Computed values

| compound | symmetry | case | functional | remark | volume [Å³ per atom] | measured |
|---|---|---|---|---|---|---|
| monoclinic Zr2TiSSe5 | No. 8 | 4 GPa | GFN1-xTB (tight binding) | doubtful: it relaxed to a cell whose proportions differ from the given one's by over 8% | 20.2 | - |
| orthorhombic LiAgS2 | No. 58 | +0.75% uniaxial strain parallel to [001] | PET-OMAD-S (machine-learned potential) | - | 17.6 | - |
| tetragonal HfV2H4 | No. 88 | -1% (100) biaxial strain | PBE | - | 8.1 | - |
| cubic magnesium hexafluorozirconate | No. 225 | 5 GPa | SevenNet-0+D3(BJ) (machine-learned potential) | - | 15.5 | - |
| trigonal TaWS3Te | No. 156 | - | PBE+D3(BJ) | - | 19.2 | - |
| AlSb | F-43m | - | PBEsol+D3(BJ)-ATM | - | 28.4 | volume = 28.86 Å³/atom (diffraction) |
| trigonal GeSiO4 | No. 150 | +2% uniaxial strain parallel to [0001] | PET-MAD-S 1.6+D3(BJ) (machine-learned potential) | - | 16.3 | - |
| Al2InN3 | Cmc21 | -1.5% biaxial strain in the (001) plane | PBE | - | 11.9 | - |
| rhombohedral Ga3Al4P7 | No. 160 | R3m-ordered, unlike-pair fraction 14% | r2SCAN | - | 20.4 | - |
| orthorhombic SiGe9 | No. 44 | - | SevenNet-l3i5 (machine-learned potential) | - | 23.4 | - |
| tetragonal HfSnO4 | No. 123 | 4 GPa | LDA | - | 10.5 | - |
| orthorhombic Al4PSb2As | No. 25 | 2 GPa | PBEsol | - | 24.5 | - |
| D022-TiGa3 | No. 139 | -3% uniaxial strain parallel to [110] | r2SCAN | - | 15.1 | unstrained TiGa3 (I4/mmm): volume = 15.75 Å³/atom (diffraction) |
| hexagonal MoSn2 | No. 180 | - | PBEsol | - | 19.1 | - |
| chalcopyrite ZnGeAs2 | I-42d | +0.5% uniaxial strain along [001] | PET-OMat-S (machine-learned potential) | - | 23.6 | unstrained ZnGeAs2 (I-42d): volume = 22.40 Å³/atom (diffraction) |
| cubic Cs2CuAsBr6 | No. 225 | - | SevenNet-0 (machine-learned potential) | - | 32.1 | - |